Compound; Space group; System; experiment; Functional; Remark; Theoretical band gap [eV]
TmFeAl; Amm2; -; -; r2SCAN meta-GGA; 4f levels left out; 0.00
SrBe2N2; I4/mcm; -; -; an optimally tuned hybrid with spin-orbit coupling; -; 3.58
Ba2ZnTeO6; R-3m, #166; -; band gap = 3.52 eV (12-layer polytype, powder, UV-visible absorption); r2SCAN meta-GGA; -; 2.77
TaRu2; Pnma, #62; -; -; r2SCAN meta-GGA; -; 0.00
MnZn8; I4/mmm, #139; -; -; r2SCAN meta-GGA; -; 0.00
NaGaP; C2/m; -; -; DD-RSH-CAM with spin-orbit coupling; -; 1.53
SrCaGe; Pnma, #62; start: r²SCAN; -; GW (G₀W₀@r²SCAN); -; 1.02
Ba3Ca2Si2N6; C2/c, #15; -; -; HSE06 hybrid DFT; -; 2.63
ilmenite NaNbO3; -; -; NaNbO3 (orthorhombic perovskite, Pbcm): band gap = 3.45 eV; HSE06 hybrid DFT; -; 5.67
CsGaH3; C2/m, #12; -; -; HSE06 hybrid DFT; -; 4.10
MgBe8Cd7Ge16P32; I-4, #82; -; -; r²SCANh; -; 1.80
BiIn3S6; P21/m, #11; -; -; HSE06 hybrid DFT; -; 2.33